Simulation summary

DFT (r2SCAN) gives Pb(BF4)F [P-421m] a mass density of 5.19 g/cm3 and a cohesive energy of 4.72 eV per atom. DFT (PBEsol) predicts that ThPtSn [F-43m] has a calculated energy gap of 0.68 eV. DFT (r2SCAN) gives monoclinic Ag7MnO2 [C2/m] a mean atomic volume of 15.3 A^3/atom. DFT (r2SCAN) predicts that tetragonal Al4Cu4Mn4Y [I4/mmm] has a mean atomic volume of 15.0 A^3/atom. hybrid DFT (HSE06) predicts that orthorhombic FGdO [Pnma] has a formation energy from the elements of -3.89 eV per atom. In the lab, FGdO (R-3m) shows a formation enthalpy of -1201 kJ/mol (powder, 298 K, oxide melt drop solution calorimetry). r2SCAN+rVV10 gives orthorhombic Cs2NaS4V [Fddd] a formation energy from the elements of -1.35 eV per atom. DFT (r2SCAN) gives BaCrPa2N5 [Immm] a mean atomic volume of 14.3 A^3/atom. DFT (r2SCAN) predicts that tetragonal BeCo2Ge2 [I4/mmm] has a mass density of 7.62 g/cm3, a formation energy with respect to competing phases of 269 meV/atom, a cohesive energy of 4.08 eV per atom and a total density of states (TDOS) at E_F of 0.16 per eV per atom.